First-principles data

AgAlS2 [P3m1] by PBEsol -> lattice constant a 3.496 Å, lattice constant c 6.757 Å, density 4.621 g/cm³, mean distance to the nearest neighbour 2.398 Å, shortest distance from Ag to its first shell of neighbours 2.392 Å, longest distance from Ag to its first shell of neighbours 2.649 Å [experiment: a = 3.5, c = 6.84 Å (diffraction); AgAlS2 (chalcopyrite, I-42d): density = 3.94 g/cm³]
δ′-niobium(III) nitride by PBEsol -> lattice constant a 2.958 Å, lattice constant c 5.509 Å, density 8.505 g/cm³, mean distance to the nearest neighbour 2.194 Å [experiment: a = 2.968, c = 5.548 Å (hexagonal); NbN (δ, cubic, B1 (rock-salt), Fm-3m): density = 8.47 g/cm³ (calculated from X-ray lattice constants)]